{"compound": "delafossite copper indium oxide", "method": "DFT-PBE", "calculated widest gap near the Fermi level [eV]": 0.441, "calculated gap between filled and empty levels [eV]": 0.441}
{"compound": "Pb2SnTiO6", "space_group": "P4mm", "system": "point defect Sn(Ti)⁰, periodic cell with 40 atoms", "method": "DFT-HSE06", "calculated widest gap near the Fermi level [eV]": 3.677, "calculated gap between filled and empty levels [eV]": 3.677}
{"compound": "NbCoPb", "space_group": "Imm2", "system": "Fe substituting for Co, under +3% of biaxial strain in the (110) plane, 25% Fe", "method": "DFT-PBEsol", "calculated widest gap near the Fermi level [eV]": 0.342, "calculated gap between filled and empty levels [eV]": 0.000}
{"compound": "layered Li2MnO3", "space_group": "C2/m", "system": "point defect V(Mn)⁰, periodic cell with 36 atoms", "experiment": "undoped Li2MnO3 (C2/m): band gap = 2.17 eV (powder, diffuse reflectance)", "method": "DFT (LDA)", "remark": "doubtful: the moment doesn't fit the electron count, so bands are partly filled on this k-mesh", "calculated widest gap near the Fermi level [eV]": 0.265, "calculated gap between filled and empty levels [eV]": 0.000}